First-principles data

* Ho3Pt (Pnma, orthorhombic): r²SCAN formation energy -0.81 eV per atom
* Ga2NpCl6 (P42/mnm): r2SCAN+U formation energy -1.48 eV per atom
* BaCd3Br8 (R-3m): r2SCAN+rVV10 formation energy -1.34 eV per atom
* LaRh3Al2 (P6/mmm): r²SCAN formation energy -0.95 eV per atom
* Sr3C3Te (P-6m2, hexagonal): r²SCAN formation energy -0.62 eV per atom
* PMCA copper zinc tin sulfide: r²SCAN formation energy -0.57 eV per atom; vs observed: Cu2ZnSnS4 (I-4): formation enthalpy -467.6 kJ/mol
* Ca5As4 (Cmce, orthorhombic): r2SCAN+rVV10 formation energy -1.37 eV per atom
* LaTiSb3 (Pbcm, orthorhombic): r2SCAN+rVV10 formation energy -0.89 eV per atom
* Ca3Ag2Zn7 (R-3m): r²SCAN formation energy -0.27 eV per atom
* C7H6N4 (P2_1/c, monoclinic): r2SCAN+rVV10 formation energy 0.11 eV per atom
* Sc4Ag2GaAl (R-3m, rhombohedral): r²SCAN formation energy -0.44 eV per atom
* Ni4PtIn (F-43m): r²SCAN formation energy -0.07 eV per atom
* MgTi8S16 (P-3m1, trigonal): r2SCAN+rVV10 formation energy -1.56 eV per atom
* WFe4Ge (Imma): r²SCAN formation energy 0.05 eV per atom
* Ba2SrBiO6 (P-31c): r²SCAN formation energy -2.11 eV per atom
* FeIr2Zn (P4/mmm): r²SCAN formation energy -0.23 eV per atom